Simulation summary

We ran PBEsol on ordered Sn0.5Ge0.25Si0.25O2 [C2] (-1.5% (001) biaxial strain, out-of-plane dimension fixed) and found that its strain energy per atom is 0.849 meV/atom and its half-trace of the in-plane stress tensor (compression negative) is -0.194 GPa.

We ran PBE on Ga2AlAs3 [P3m1] and found that its Voigt–Reuss–Hill shear modulus is 40.48 GPa, its Young's modulus (Voigt–Reuss–Hill average) is 100.1 GPa, its stiffness matrix element C11 is 124.4 GPa, its stiffness matrix element C12 is 36.86 GPa and its stiffness matrix element C13 is 28.92 GPa.

When Cd2ZnTe3 [Imm2] (ε_[001] = +1.5%, uniaxial) is calculated with PBEsol, the calculated E_g (direct) is 0.726 eV.

We ran PBEsol on chalcopyrite lithium aluminum ditelluride (in the LiGaTe2 lattice) and found that its calculated E_g (direct) is 2.315 eV.

Measurements on ZrGeO4 (I41/a) find a volume of 10.41 Å³/atom (diffraction). When zirconium orthogermanate [P2/c] is calculated with PBEsol, the mean atomic volume is 13 A^3/atom.

Experiment gives MnNi3 (Cu3Au(L1_2) type, ordered, Pm-3m) a saturation moment per atom of 1.1 μB (extrapolated to 0 K, highest reported value). We ran PBEsol on MnNi3 [P-6m2] and found that its net spin moment is 0.4 Bohr magnetons per atom.

We ran rigid-ion Morse (force field) on Mg2ZnO3 [P-3m1] (+1.2% isotropic strain within the (0001) plane) and found that its mean atomic volume is 10 A^3/atom.

When ordered MoS0.25Se0.75Te [Pm] is calculated with rev-vdW-DF2, the mean atomic volume is 23 A^3/atom.

We ran r²SCAN on ordered Sn0.4375Ge0.1875Si0.375 [Pm] (+3% (010) biaxial strain, out-of-plane dimension fixed) and found that its calculated band gap is 0.0 eV.

When rock-salt aluminium arsenide [Fm-3m] (+3% isotropic strain within the (001) plane) is calculated with PET-OMAD-S (machine-learned potential), the strain energy per atom is 18.03 meV/atom and the half-trace of the in-plane stress tensor (compression negative) is 4.880 GPa.

We ran r²SCAN on ZrMoN2 [R-3m] (+1.5% isotropic strain within the (10-10) plane) and found that its density of electronic states g(E) within roughly 0.2 eV on either side of the Fermi level is 0.523 states/eV per atom and its mean Fermi velocity ⟨v_F⟩ is 4.776 10⁵ m/s.

When CoNiGe2 [Pmn2_1] (applied [001]–[010] shear of +4.5%) is calculated with rSCAN, the calculated band gap is 0.0 eV.

We ran PBE+D3(BJ) on GaSn11 [Cm] (-2.4% biaxial strain in the (001) plane, other dimensions held) and found that its density of electronic states g(E) within roughly 0.4 eV on either side of the Fermi level is 0.444 states/eV per atom.

When ordered Hf0.5Zr0.5Cl4 [P2] is calculated with HSE06@PBE, the calculated band gap is 5.2 eV.

When Ba2ZrTiO6 [P4/mmm] is calculated with PBE, the lattice constant a is 5.830 Å, the c is 4.160 Å, the calculated density is 5.986 g/cm3, the mean nearest-neighbour (NN) spacing is 2.206 Å, the shortest center-to-vertex distance in the Ti coordination polyhedron is 1.998 Å and the largest Ti–ligand distance in the first coordination shell is 2.080 Å.

When L12 Pt3Sn [Pm-3m] is calculated with PBEsol, the density of electronic states g(E) within roughly 0.2 eV on either side of the Fermi level is 0.295 states/eV per atom and the mean Fermi velocity ⟨v_F⟩ is 3.117 10⁵ m/s.

We ran PBEsol on CdHgZnS3 [P3m1] and found that its mean atomic volume is 23 A^3/atom.

We ran revPBE on LaYAl2O6 [R32] (-1% isotropic strain within the (0001) plane) and found that its CBM effective mass is 1.22 m₀.

As measured, unstrained Si3N4 (γ (cubic spinel), Fd-3m) has a density of 4.012 g/cm³ (polycrystal). We ran PBEsol on γ-trisilicon tetranitride [Fd-3m] (-0.5% isotropic strain within the (001) plane) and found that its calculated density is 4.045 g/cm3, its mean nearest-neighbour (NN) spacing is 1.800 Å, its shortest center-to-vertex distance in the Si coordination polyhedron is 1.771 Å, its largest Si–ligand distance in the first coordination shell is 1.883 Å and its out-of-plane strain ε_⊥ for the (001) orientation is 0.357 %.

When Nb6PtAl [Pm-3] is calculated with PBEsol, the mean atomic volume is 17 A^3/atom.

Experimentally, Pt (Fm-3m) has a shear modulus of 64 GPa (fcc), a Young's modulus of 169 GPa (polycrystal, 293 K, annealed at 700 C, dynamic), a C11 of 348.7 GPa (single crystal, 300 K, inelastic X-ray scattering) and a C12 of 250.7 GPa (single crystal, 300 K). When fcc platinum is calculated with optB88-vdW, the density of electronic states g(E) within roughly 0.2 eV on either side of the Fermi level is 1.917 states/eV per atom, the mean Fermi velocity ⟨v_F⟩ is 4.022 10⁵ m/s, the Voigt–Reuss–Hill shear modulus is 49.72 GPa, the Young's modulus (Voigt–Reuss–Hill average) is 139.8 GPa, the stiffness matrix element C11 is 300.4 GPa and the stiffness matrix element C12 is 220.6 GPa.

When GaBNAs [P-6m2] (at a pressure of 2 GPa) is calculated with r2SCAN+D3(BJ), the lattice constant a is 3.254 Å, the c is 7.023 Å, the calculated density is 4.368 g/cm3, the mean nearest-neighbour (NN) spacing is 1.879 Å, the shortest center-to-vertex distance in the B coordination polyhedron is 1.879 Å and the largest B–ligand distance in the first coordination shell is 1.879 Å.

We ran SevenNet-l3i5 (machine-learned potential) on BaCdN2C2S2Cl2 [Pm] and found that its B_0 is 10 GPa.

Experiment gives Sn (I41/amd) a volume of 27.05 Å³/atom (diffraction). When elemental tin [Imma] is calculated with LDA, the mean atomic volume is 26 A^3/atom.

We ran PBEsol on an atomically thin sheet of BiSbSe3 and found that its electron affinity (EA) is 5.0 eV.

We ran r²SCAN on Ag2NiSe2O6 [R-3m] and found that its net spin moment is 0.0 Bohr magnetons per atom.

When LaNaTi2O6 [P4/mmm] is calculated with PBE, the B_0 is 178 GPa.

When K3ClI2 [P-3m1] is calculated with LAK, the directional harmonic mean hole mass ⟨1/m_h*⟩⁻¹ is 1.242 m₀.

We ran r²SCAN on Ag2CoCrF7 [Imma] and found that its largest local spin magnetic moment μ_spin is 2.900 Bohr magnetons.

When unstrained InNbO4 (P2/c) is measured, the volume is 11.96 Å³/atom (diffraction). When InNbO4 [Cmmm] (+2.4% biaxial strain in the (010) plane) is calculated with PET-OMat-S (machine-learned potential), the mean atomic volume is 13 A^3/atom.

We ran r²SCAN on ordered K0.5Na1.5Ga3 [I4mm] (-1.5% isotropic strain within the (001) plane) (remark: doubtful: the gap is so narrow that the bands may be crossed or inverted) and found that its calculated E_g (direct) is 0.556 eV.

We ran r2SCAN+rVV10 on ordered W0.25Mo0.75S0.75Te1.25 [Cm] and found that its mean atomic volume is 23 A^3/atom.